Q: What does DFT-PBEsol give for trigonal CSn2SiO8 [No. 156]?
A: The calculated smallest direct gap is 1.313 eV.

Task: estimate the HSE03 result for hexagonal BaSrPt2O6 [No. 187] (at 7.5 GPa).
Answer: calculated smallest direct gap 3.528 eV

Task: estimate the HSE06@PBE result for trigonal Zr2S3Se [No. 156].
Answer: calculated smallest direct gap 2.097 eV

Q: What does DFT-PBE give for rhombohedral GeS [No. 160]?
A: The calculated smallest direct gap is 0.547 eV.
In the lab, GeS (Pnma) shows a smallest direct gap of 1.59 eV (single crystal, 295 K, photoreflectance).

Task: estimate the HSE06@PBE result for coesite (SiO2) (+0.75% biaxial strain in the (001) plane).
Answer: calculated smallest direct gap 7.803 eV
In the lab, unstrained SiO2 (P42/mnm) shows an optical gap of 8.75 eV (single crystal, 290 K, optical absorption threshold).

Q: What does PBE0@PBE give for 3R-MoS2 [No. 160]?
A: The calculated smallest direct gap is 3.000 eV.

Task: estimate the vdW-DF-C09 result for orthorhombic WMoO6 [No. 26] (+1% biaxial strain in the (001) plane).
Answer: calculated smallest direct gap 2.373 eV

Task: estimate the DFT-HSE06 result for orthorhombic BaSrTi2O6 [No. 38].
Answer: calculated smallest direct gap 3.798 eV
Experiment gives BaSrTi2O6 (alloy, Pm-3m) a smallest direct gap of 3.96 eV (film, optical transmittance).

Task: estimate the DFT-HSE06 result for InScO3 [C2/m] (on the lattice of InGaO3).
Answer: calculated smallest direct gap 5.217 eV

Q: What does HSE06@PBE give for tetragonal NaLaGe2O6 [No. 121] (on the lattice of NaLaSn2O6)?
A: The calculated smallest direct gap is 0.861 eV.

Q: What does WC give for trigonal GaAl2P3 [No. 156]?
A: The calculated smallest direct gap is 2.017 eV.

Q: What does rev-vdW-DF2 give for 2H-WSSe [No. 186]?
A: The calculated smallest direct gap is 1.723 eV.
Experiment gives WSSe (alloy, P63/mmc) an optical gap of 1.77 eV (1 layer, micro-photoluminescence peak).

Q: What does DFT-HSE06 give for hexagonal PbS [No. 186]?
A: The calculated smallest direct gap is 2.052 eV.
In experiments on PbS (rocksalt, Fm-3m), the smallest direct gap is 0.41 eV (300 K).

Task: estimate the PBE0 result for TiO2 [Fd-3m].
Answer: calculated smallest direct gap 5.686 eV
Experiment gives TiO2 (anatase, I41/amd) a smallest direct gap of 3.5 eV.

Task: estimate the optB88-vdW result for cubic PbTiO3 [Pm-3m].
Answer: calculated smallest direct gap 1.645 eV

Task: estimate the DFT-r2SCAN result for hexagonal WMoS2Se2 [No. 187].
Answer: calculated smallest direct gap 0.740 eV
When WMoS2Se2 (alloy, P63/mmc) is measured, the optical gap is 1.74 eV (nanostructure, UV-Vis absorbance).

Task: estimate the PBEsol+D3(BJ) result for rhombohedral In3GaP4 [No. 160].
Answer: calculated smallest direct gap 0.645 eV
When In0.75Ga0.25P (P63mc) is measured, the band gap is 1.6 eV (nanostructure, 10 K, photoluminescence assigned to band-to-band emission).

Q: What does GW (G0W0 from PBEsol) give for cubic SrTiO3 [No. 221] (-4.5% biaxial strain in the (111) plane, other dimensions held)?
A: The calculated smallest direct gap is 3.715 eV.
In the lab, unstrained SrTiO3 (cubic perovskite, Pm-3m) shows a smallest direct gap of 3.75 eV.

Q: What does HSE06@PBE give for orthorhombic SnGeSe2 [No. 36]?
A: The calculated smallest direct gap is 0.377 eV.

Task: estimate the PBE0 result for cubic RbCl [No. 225] (on the lattice of CsCl).
Answer: calculated smallest direct gap 6.469 eV
Measurements on unstrained RbCl (NaCl structure, Fm-3m) find a band gap of 8.5 eV.

Q: What does BLYP give for triclinic Li3AlAs2Mo2O14 [No. 2] (+2.4% uniaxial strain along [001], other dimensions held)?
A: The calculated smallest direct gap is 2.802 eV.

Q: What does rev-vdW-DF2 give for rhombohedral PbSb2Te4 [No. 166] (+3% biaxial strain in the (0001) plane) (remark: doubtful: the gap is so narrow that the bands may be crossed or inverted)?
A: The calculated smallest direct gap is 0.077 eV.

Q: What does DFT-PBE give for monoclinic WMo3S5Se3 [No. 8] (+1.5% biaxial strain in the (100) plane)?
A: The calculated smallest direct gap is 1.367 eV.

Q: What does PBE0 give for tetragonal Ga2PSb [No. 115] (+1% biaxial strain in the (001) plane)?
A: The calculated smallest direct gap is 1.555 eV.